1. wurtzite cadmium selenide, -0.8% biaxial strain in the (11-20) plane: DFT (PBEsol) total energy per atom referenced to zero strain 0.905 meV atom⁻¹, mean in-plane stress (negative in compression) -0.533 GPa
2. CrB-type YGe: MACE-MPA-0 (machine-learned potential) Γ-point frequency of the computational cell's topmost phonon branch 190.0 1/cm
3. AgAlSn (F-43m): HSE06 hybrid DFT single-crystal elastic constant C44 18.84 GPa, Poisson's ratio (Voigt–Reuss–Hill average) 0.412, isotropic aggregate VP 3.642 km/s, polycrystalline shear wave velocity 1.409 km/s, Debye temperature from elastic constants 169.7 K
4. InAl₂NAs₂ (Imm2), -2.25% biaxial strain in the (100) plane, other dimensions held: PET-OMat-S (machine-learned potential) lowest zone-center optical phonon frequency (negative if imaginary) 97.81 1/cm
5. CsCl-type calcium telluride: DFT (PBEsol) mean atomic volume 29 Å3/atom; vs experimental value: CaTe (Fm-3m): volume = 31.93 Å³/atom (diffraction)
6. Sn2Ge7Si (Imm2): PET-OMAD-S (machine-learned potential) Debye temperature from elastic constants 283.3 K
7. Pt₂ZnGa₂ (P-3m1): PET-OMat-S (machine-learned potential) formation enthalpy -0.6 eV atom⁻¹
8. CoNi₃ (R-3m): DFT-LDA DOS near EF (about ±0.2 eV) 1.314 states/eV per atom, average vF 2.760 10⁵ m/s, spin polarization near EF -72.99 %, maximum local spin moment 1.594 Bohr magnetons; vs experimental value: CoNi3 (Fm-3m): ordered moment = 1.9 μB (for Co, neutron diffraction)
9. Lu2PbI2 (R-3m), -1.5% biaxial strain in the (0001) plane: rVV10 DOS near EF (about ±0.2 eV) 0.202 states/eV per atom, total energy per atom referenced to zero strain 3.303 meV atom⁻¹, mean in-plane stress (negative in compression) -0.922 GPa
10. Zr₃O (R-3c): DFT (PBEsol) mean atomic volume 17 Å3/atom; vs experimental value: volume = 17.83 Å³/atom (diffraction)
11. Sr₆AsN (C2/m): HISS mean atomic volume 40 Å3/atom
12. Sc₂GeSb (R-3m): r2SCAN+rVV10 DOS near EF (about ±0.2 eV) 0.522 states/eV per atom, average vF 5.338 10⁵ m/s